DFT results

At the DFT (r2SCAN) level, Os1 Pt3 Ti2 Zn2 [R3m, No. 160] shows a ΔE_f of -0.7 eV per atom. At the r2SCAN+rVV10 level, Cl6 Gd1 Na1 Rb2 [I4/m, No. 87] shows a density of 3.20 g/cm^3, a ΔE vs. competing phases of 13 meV per atom and an atomisation energy per atom of 3.96 eV per atom. At the HSEsol level, NaCuTe [Pnma] shows a magnetic moment per atom of 0.0 μB/atom. According to hybrid DFT (HSE06), Bi1 F1 O1 [Pbcm, No. 57] has a theoretical E_g (direct) of 4.36 eV and a density of 8.99 g/cm^3. In the lab, Bi1 F1 O1 (P4/nmm) shows a band gap of 3.4 eV. In the lab, Bi1 F1 O1 (zavaritskite, P4/nmm) shows a density of 9.21 g/cm³ (from X-ray cell). According to DFT (r2SCAN), Ni1 S4 Zr2 [Cm, No. 8] has a shear modulus μ of 45 GPa and a modulus of elasticity of 113 GPa. At the DFT (PBE) level, F6 Rb1 Ta1 [F4̄3m, No. 216] shows an average volume per atom of 24 Å3/atom. At the DFT (r2SCAN) level, Sr2MgWO6 [C2/m] shows a ΔE_f of -3.0 eV per atom. According to hybrid DFT (HSE06), MgCr3O4 [P-43n] has a theoretical E_g (direct) of 3.28 eV, a density of 4.70 g/cm^3 and a ΔE vs. competing phases of 114 meV per atom. At the GW (G0W0 from r2SCAN) level, perovskite KMgF₃ [Pm3̄m, No. 221] shows a theoretical E_g of 12.4 eV. According to DFT (r2SCAN), Al7 Ni1 Ti2 [I4/mmm, No. 139] has a magnetic moment per atom of 0.0 μB/atom. According to DFT (PBE), B2 C1 Hf2 [R3̄m, No. 166] has a magnetic moment per atom of 0.0 μB/atom. At the DFT (PBE) level, Na2 O4 S1 [I4̄2d, No. 122] shows a shear modulus μ of 8.2 GPa and a modulus of elasticity of 23 GPa. Measurements on Na2 O4 S1 (thenardite, Fddd) find a shear modulus of 22.3 GPa (single crystal, 298 K, isotropic average). According to DFT (r2SCAN), RbInH2 [Pnma] has an average volume per atom of 24 Å3/atom. At the DFT (PBE) level, Bi4 La3 Li3 [I4̄3d, No. 220] shows a density of 7.83 g/cm^3, a ΔE vs. competing phases of 130 meV per atom and an atomisation energy per atom of 3.51 eV per atom. According to DFT (PBE), CsCl-type CsAu has an average volume per atom of 42 Å3/atom. When it is measured, the volume is 38.71 Å³/atom (diffraction). At the DFT (PBE) level, B1 H4 Li1 [Cc, No. 9] shows a theoretical E_g (direct) of 7.06 eV. According to DFT (r2SCAN), Ga1 Li1 Ni2 [Fm3̄m, No. 225] has a magnetic moment per atom of 0.1 μB/atom. According to DFT (PBE), delafossite CuCoO2 [R-3m] has an incompressibility of 182 GPa. According to HSEsol, ordered ZrI₁.₂₅Br₀.₇₅ [Cm, No. 8] has a theoretical E_g of 1.0 eV. At the AFQMC on cohesion (with the RPA's size correction) level, F1 Tl1 [Fm3̄m, No. 225] shows an atomisation energy per atom calculated with AFQMC of 3.43 eV per atom and a correlation fraction of the cohesive energy (E_coh^corr/E_coh) of 46 %. Measurements on F1 Tl1 (Pbcm) find a cohesive energy of 3.02 eV per atom (heats of formation). According to r2SCAN+rVV10, ThMn12-type TiBe₁₂ has a magnetic moment per atom of 0.0 μB/atom. According to DFT (r2SCAN), Cs1 Fe2 Mn1 Se4 [P2, No. 3] has a ΔE_f of -0.8 eV per atom. According to DFT (PBE), B2 TiZn has a magnetic moment per atom of 0.0 μB/atom. According to DFT (r2SCAN), Cu1 Sc1 Zn1 [Amm2, No. 38] has a ΔE_f of -0.3 eV per atom.